How well do first-principles methods describe HoPdTl (P-62m)?

Volume. Calculations give 21.72 Å³/atom with r2SCAN meta-GGA. In the lab it is 21.38 Å³/atom (diffraction).